1T-CrTe2 (space group P-3m1); SCAN; energy of formation: -0.3 eV/atom
stannite Cu2ZnSnSe4; GGA-PBEsol; energy of formation: -0.4 eV/atom; vs experiment: Cu2ZnSnSe4 (I-4): formation enthalpy -391.91 kJ/mol (298 K, calorimetry from elements)
marcasite-type RuSb2 (space group Pnnm); r2SCAN meta-GGA; energy of formation: -0.3 eV/atom; vs experiment: formation enthalpy -50.39 kJ/mol (powder, high-temperature direct synthesis calorimetry)
hexagonal ReB2; r²SCAN+D3; energy of formation: -0.5 eV/atom
rhombohedral GaF3; LAK; energy of formation: -3.0 eV/atom; vs experiment: formation enthalpy -278 kcal/mol, or -3.01 eV/atom (single crystal, 298 K)
tetragonal MoSi2; SCAN; energy of formation: -0.5 eV/atom; vs experiment: formation enthalpy -131.4 kJ/mol (298 K)
Pb3O4 (space group P42/mbc); r²SCAN+D4; energy of formation: -1.2 eV/atom; vs experiment: formation enthalpy -734.7 kJ/mol, or -1.088 eV/atom (tetragonal, 298 K)
Tl4Ta2S11 (space group P-1); HSEsol; energy of formation: -0.6 eV/atom